DFT results

We ran DFT-PBEsol on LaYSn2 [Pm] and found that its volume per atom is 28.9 Å³ per atom.
We ran SG4 on Ti6Mo3WRh2 [I4mm] and found that its volume per atom is 15.1 Å³ per atom.
When HgCd2SSe2 [P1] is calculated with DFT (r2SCAN), the volume per atom is 27.9 Å³ per atom.
When NiAs-type ZrTe is calculated with hybrid DFT (HSE06), the volume per atom is 23.5 Å³ per atom. In the lab, it shows a volume of 22.49 Å³/atom (diffraction).
When TiVAl2 [P4/mmm] is calculated with DFT-PBEsol, the volume per atom is 14.8 Å³ per atom.
When NbPt2 [Immm] is calculated with DFT-PBEsol, the volume per atom is 15.5 Å³ per atom. Experiment gives it a volume of 15.60 Å³/atom (diffraction).
When In3Al2GaN5As [Cm] is calculated with PET-OMat-S (machine-learned potential), the volume per atom is 15.1 Å³ per atom.
When MgTiN2 [Pnma] is calculated with PET-OMat-S+D3(BJ) (machine-learned potential), the volume per atom is 11.3 Å³ per atom.
When Zr5TiTa2N2 [I4/mmm] is calculated with DFT (r2SCAN), the volume per atom is 17.5 Å³ per atom.
We ran DFT-PBEsol on SrAgCu [P-6m2] and found that its volume per atom is 23.5 Å³ per atom.
We ran BEEF-vdW on SrCaPd6Ga [Cm] and found that its volume per atom is 19.7 Å³ per atom.
When Nb5VW4 [P4/mmm] is calculated with DFT-PBEsol, the volume per atom is 16.3 Å³ per atom.
When Al4AsSb3 [I-42m] is calculated with DFT (r2SCAN), the volume per atom is 27.7 Å³ per atom.
We ran MACE-MPA-0 (machine-learned potential) on Zr5TiN6 [P-6] and found that its volume per atom is 12.8 Å³ per atom.
When CrMoPt6 [P-6m2] is calculated with TM, the volume per atom is 14.8 Å³ per atom.
We ran PET-OMat-S (machine-learned potential) on Ti4Ag7Au [I4mm] and found that its volume per atom is 17.6 Å³ per atom.
When Mg3Zn3B2N6 [I4mm] is calculated with DFT (r2SCAN), the volume per atom is 10.4 Å³ per atom.
We ran DFT-PBEsol on PbSnPo2 [R-3m] and found that its volume per atom is 34.3 Å³ per atom.
When FrNa2P [Pmmn] is calculated with DFT-PBEsol, the volume per atom is 31.7 Å³ per atom.
When Pb2Sn2SSe3 [C2/m] is calculated with DFT-PBEsol, the volume per atom is 26.6 Å³ per atom.
When Ag2Al3 [R-3m] is calculated with DFT-PBEsol, the volume per atom is 16.3 Å³ per atom.
When Fe4CoAl [P4/mmm] is calculated with DFT-PBEsol, the volume per atom is 11.1 Å³ per atom.
We ran DFT-PBEsol on Zr2Ru3NiSiGe2 [Pm] and found that its volume per atom is 15.1 Å³ per atom.
We ran r2SCAN+rVV10 on LiSO3F [C2/m] and found that its volume per atom is 12.2 Å³ per atom. As measured, it has a volume of 13.50 Å³/atom (diffraction).